Calculated properties

Within PBEsol, HfN (hafnium nitride) (P63/mmc) (15 GPa) is found to have an electronic density of states near the Fermi level (within about 0.2 eV) of 0.240 states/eV per atom.
Within WC, cubic potassium niobate is found to have a conduction-band effective mass of 0.38 m0.
hexagonal diamond silicon was studied in rSCAN, where its conduction-band effective mass equals 0.27 m0. Measurements on Si (phase not stated) find an electron mass of 0.19 m_e (lowest value of the anisotropic mass).
Within PW91, alpha-silicon nitride is found to have a conduction-band effective mass of 0.68 m0. When Si3N4 (amorphous) is measured, the electron mass is 0.5 m_e (film, approximate value).
Fe4CoNi (Pm) was studied in EAM (force field), where its V/N equals 12 Å3/atom.
MgZnO2 (Cm) (+2% biaxial strain in the (010) plane) was studied in MACE-MPA-0 (machine-learned potential), where its strain energy equals 5.593 meV/atom and its average in-plane normal stress (+ tensile, − compressive) equals 3.675 GPa.
Within PBEsol, CuO (cupric oxide) (Fm-3m) is found to have a V/N of 9 Å3/atom. In experiments on CuO (C2/c), the volume is 10.13 Å³/atom (diffraction).
Sr2MnVO6 (P4/mmm) was studied in revPBE, where its electronic density of states near the Fermi level (within about 0.2 eV) equals 0.209 states/eV per atom, its electron spin polarization in an energy window around EF equals -27.08 % and its maximum spin magnetic moment on a single atom equals 2.489 Bohr magnetons.
Within GFN1-xTB (tight binding), In3P2As (Cm) (remark: without LO-TO splitting) is found to have an ω_max(Γ) of 341 cm⁻¹.
Within PBE, ScCdSi (P-6m2) is found to have a bulk modulus of 75 GPa.
orthorhombic magnesium silicon nitride (-1% (010) biaxial strain) was studied in PBEsol, where its calculated direct band gap equals 4.538 eV. Experiment gives MgSiN2 (Pna21) a smallest direct gap of 6.35 eV (film, optical transmittance).
Within LDA, Be2Ir4GaAl (R-3m) (-1.6% (0001) biaxial strain) is found to have an electronic density of states near the Fermi level (within about 0.2 eV) of 0.270 states/eV per atom.
HfTaN2 (R3m) was studied in PBEsol, where its V/N equals 14 Å3/atom.
Sr2LaFeO6 (R-3) was studied in PW91+U, where its net spin moment equals 0.3 μ_B/atom.
SrCaMn2O6 (P4/mmm) was studied in PBE+rVV10L (remark: not the ground state; doubtful), where its electronic density of states near the Fermi level (within about 0.2 eV) equals 0.188 states/eV per atom and its electron spin polarization in an energy window around EF equals 92.99 %.
GeSi2 (P3m1) (+2% [0001] uniaxial strain, lateral dimensions fixed) was studied in PBEsol, where its average nearest-neighbor distance equals 2.390 angstrom, its d_min(Ge–first shell) equals 2.399 angstrom and its longest Ge bond length in the first coordination shell equals 2.436 angstrom.
ZrO2 (P42/nmc) (+1.2% biaxial strain in the (001) plane) was studied in rigid-ion Morse (force field) (remark: doubtful), where its V/N equals 11 Å3/atom. In experiments on unstrained ZrO2 (P42/nmc), the volume is 11.16 Å³/atom (diffraction).
Within MACE-MPA-0 (machine-learned potential), Ti5NbN6 (P-3m1) is found to have a formation energy per atom of -1.7 eV per atom.
Within GFN1-xTB (tight binding), ordered Ge0.25Si0.75 (P3m1) (-1.2% (0001) biaxial strain) is found to have a strain energy of 3.673 meV/atom and an average in-plane normal stress (+ tensile, − compressive) of -2.227 GPa.
Within r2SCAN, hexagonal ReB2 (P63/mmc) (-2% uniaxial strain along [1-100]) (remark: without LO-TO splitting) is found to have an ω_max(Γ) of 807 cm⁻¹.
Within PBE+D3(BJ), CuAu-ordered Ga0.5Al0.5As (P-4m2) is found to have a conduction-band effective mass of 0.15 m0.
L12 NiPd3 was studied in PBEsol, where its calculated E_gap equals 0.0 eV.
Within PBE, PtAl (P4/mmm) (lattice parameters set to PtFe values) is found to have an average nearest-neighbor distance of 2.655 angstrom and an average Al-site bond length (10 nearest neighbors) of 2.673 angstrom.
Within r2SCAN, NbCrAlC (P-6m2) (+1.6% biaxial strain in the (11-20) plane) is found to have an out-of-plane strain ε⊥ for the (11-20) orientation of -0.910 %.